Formula & Space group & Method & Remark & Result & experimental value \\
\hline
sodium iron selenide NaFeSe₂ & C2/c & r2SCAN+rVV10 & - & maximum on-site magnetic moment 3.48 μB; magnetization 0.00 T; energy advantage of parallel spin alignment over the best alternative arrangement -355 meV per magnetic atom & - \\
LiMn₂Ga intermetallic & Fm-3m & DFT (r2SCAN) & - & maximum on-site magnetic moment 3.96 μB; magnetization 0.00 T; modulus of the electron spin polarization P(EF) 0.00 %; energy advantage of parallel spin alignment over the best alternative arrangement -169.4 meV per magnetic atom & - \\
CaMn5Al7 & Imm2 & DFT (r2SCAN) & - & maximum on-site magnetic moment 3.87 μB; magnetization 0.00 T; modulus of the electron spin polarization P(EF) 0.00 %; energy advantage of parallel spin alignment over the best alternative arrangement -33.4 meV per magnetic atom & - \\
copper nickel ruthenium oxide CuNiRu₂O₆ & R3 & r2SCAN+U & - & maximum on-site magnetic moment 1.59 μB; magnetization 0.34 T; modulus of the electron spin polarization P(EF) 100 %; energy advantage of parallel spin alignment over the best alternative arrangement -51 meV per magnetic atom & - \\
Co2FeRuS5 & I-4 & r2SCAN+rVV10 & - & maximum on-site magnetic moment 3.15 μB; magnetization 0.00 T; modulus of the electron spin polarization P(EF) 69 %; energy advantage of parallel spin alignment over the best alternative arrangement -95 meV per magnetic atom & - \\
Co₂Ge₃S₈ & P-4 & DFT (r2SCAN) & - & maximum on-site magnetic moment 2.25 μB; magnetization 0.00 T; energy advantage of parallel spin alignment over the best alternative arrangement -125 meV per magnetic atom & - \\
gillespite II (FeBaSi₄O₁₀) & - & r2SCAN+U & the magnetic order is undecided & maximum on-site magnetic moment 3.39 μB; magnetization 0.21 T; energy advantage of parallel spin alignment over the best alternative arrangement 0.0 meV per magnetic atom & - \\
La₆FeRu intermetallic & P2₁/m & DFT (r2SCAN) & - & maximum on-site magnetic moment 1.64 μB; magnetization 0.00 T; modulus of the electron spin polarization P(EF) 0.00 %; energy advantage of parallel spin alignment over the best alternative arrangement -11 meV per magnetic atom & - \\
Ti₂W₅Fe₆ intermetallic & R-3m & DFT (LDA) & the magnetic order is undecided & maximum on-site magnetic moment 0.55 μB; magnetization 0.00 T; modulus of the electron spin polarization P(EF) 0.00 %; energy advantage of parallel spin alignment over the best alternative arrangement -3 meV per magnetic atom & - \\
scandium vanadium oxide Sc₃VO & P4/mmm & DFT (r2SCAN) & - & maximum on-site magnetic moment 2.99 μB; magnetization 0.00 T; modulus of the electron spin polarization P(EF) 0.00 %; energy advantage of parallel spin alignment over the best alternative arrangement -189 meV per magnetic atom & - \\
MgRu2O8 & P1 & r2SCAN+rVV10 & - & maximum on-site magnetic moment 0.69 μB; magnetization 0.13 T; energy advantage of parallel spin alignment over the best alternative arrangement 5 meV per magnetic atom & - \\
chromium titanium fluoride CrTiF₈ & P-1 & r2SCAN+U & the magnetic order is undecided & maximum on-site magnetic moment 1.55 μB; magnetization 0.05 T; energy advantage of parallel spin alignment over the best alternative arrangement -2 meV per magnetic atom & - \\
SnCoNiCuS₄ & P1 & r2SCAN+rVV10 & - & maximum on-site magnetic moment 2.16 μB; magnetization 0.00 T; energy advantage of parallel spin alignment over the best alternative arrangement -15 meV per magnetic atom & - \\
Mn₂Au intermetallic & I4/mmm & OFR2 & - & maximum on-site magnetic moment 3.58 μB; magnetization 0.00 T; modulus of the electron spin polarization P(EF) 0.00 %; energy advantage of parallel spin alignment over the best alternative arrangement -385 meV per magnetic atom & ordered moment 4 μB (for Mn, roughly, by neutron diffraction, on a powder) \\
Fe₃CuAl₆ intermetallic & P4/mmm & DFT (r2SCAN) & - & maximum on-site magnetic moment 0.99 μB; magnetization 0.00 T; modulus of the electron spin polarization P(EF) 0.00 %; energy advantage of parallel spin alignment over the best alternative arrangement -24 meV per magnetic atom & - \\
copper ruthenium oxide Cu₂RuO₅ & C2/c & DFT (r2SCAN) & - & maximum on-site magnetic moment 0.81 μB; magnetization 0.03 T; modulus of the electron spin polarization P(EF) 50 % & - \\
bismuth iron molybdenum oxide Bi₂FeMoO₇ & Cc & r2SCAN+rVV10 & - & maximum on-site magnetic moment 3.60 μB; magnetization 0.00 T; energy advantage of parallel spin alignment over the best alternative arrangement -72 meV per magnetic atom & - \\
FeSc2Te4 & Pm & r2SCAN+rVV10 & - & maximum on-site magnetic moment 3.19 μB; magnetization 0.00 T; energy advantage of parallel spin alignment over the best alternative arrangement -64.3 meV per magnetic atom & - \\
KCr3MnH12 & P1 & DFT (r2SCAN) & - & maximum on-site magnetic moment 3.40 μB; magnetization 0.00 T; energy advantage of parallel spin alignment over the best alternative arrangement -81 meV per magnetic atom & - \\
thallium iron iodide Tl₃FeI₅ & Pmma & r2SCAN+U+rVV10 & - & maximum on-site magnetic moment 3.58 μB; magnetization 0.00 T; energy advantage of parallel spin alignment over the best alternative arrangement -14 meV per magnetic atom & - \\
Mn2CoPt & P4/mmm & DFT (r2SCAN) & - & maximum on-site magnetic moment 3.61 μB; magnetization 1.97 T; modulus of the electron spin polarization P(EF) 39 %; energy advantage of parallel spin alignment over the best alternative arrangement 94 meV per magnetic atom & - \\
cadmium titanium telluride CdTi₂Te₄ & Fd-3m & DFT (r2SCAN) & - & maximum on-site magnetic moment 0.96 μB; magnetization 0.11 T; modulus of the electron spin polarization P(EF) 100 %; energy advantage of parallel spin alignment over the best alternative arrangement 11 meV per magnetic atom & - \\
FeB3 & P21/m & DFT (PBEsol) & - & maximum on-site magnetic moment 0.32 μB; magnetization 0.00 T; modulus of the electron spin polarization P(EF) 0.00 %; energy advantage of parallel spin alignment over the best alternative arrangement -12 meV per magnetic atom & - \\
GeMoO4 & Pc & DFT (r2SCAN) & - & maximum on-site magnetic moment 0.23 μB; magnetization 0.00 T; modulus of the electron spin polarization P(EF) 0.00 % & - \\
gold chromium fluoride AuCrF₃ & P4mm & r2SCAN+U & - & maximum on-site magnetic moment 2.53 μB; magnetization 0.00 T; modulus of the electron spin polarization P(EF) 0.00 %; energy advantage of parallel spin alignment over the best alternative arrangement -55 meV per magnetic atom & - \\
iron hafnium selenide Fe₂HfSe₄ & C2/m & r2SCAN+rVV10 & - & maximum on-site magnetic moment 3.14 μB; magnetization 0.00 T; modulus of the electron spin polarization P(EF) 0.00 %; energy advantage of parallel spin alignment over the best alternative arrangement -137 meV per magnetic atom & - \\
Y2CuO4 & Cmce & hybrid DFT (HSE06) & - & maximum on-site magnetic moment 0.66 μB; magnetization 0.00 T; energy advantage of parallel spin alignment over the best alternative arrangement -135 meV per magnetic atom & - \\
tantalum nickel iridium selenide Ta₄Ni₇Ir₇Se₂ & Immm & r2SCAN+rVV10 & the magnetic order is undecided & maximum on-site magnetic moment 0.48 μB; magnetization 0.05 T; modulus of the electron spin polarization P(EF) 3 %; energy advantage of parallel spin alignment over the best alternative arrangement 0.0 meV per magnetic atom & - \\
Ru₂CoFeSc₂Sb₂ & P-4m2 & DFT (r2SCAN) & - & maximum on-site magnetic moment 1.36 μB; magnetization 0.00 T; modulus of the electron spin polarization P(EF) 0.00 %; energy advantage of parallel spin alignment over the best alternative arrangement -16 meV per magnetic atom & - \\
scandium manganese silicide ScMnSi & Pnma & DFT (r2SCAN) & - & maximum on-site magnetic moment 3.37 μB; modulus of the electron spin polarization P(EF) 0.00 % & - \\
Cs2Na2Tc2O3(PO4)2 & P63/m & hybrid DFT (HSE06) & - & maximum on-site magnetic moment 1.47 μB; magnetization 0.00 T & - \\
MnHfCa₂C₂N₂ & P6₃/mmc & DFT (r2SCAN) & - & maximum on-site magnetic moment 2.61 μB; magnetization 0.00 T; modulus of the electron spin polarization P(EF) 0.00 %; energy advantage of parallel spin alignment over the best alternative arrangement -125 meV per magnetic atom & - \\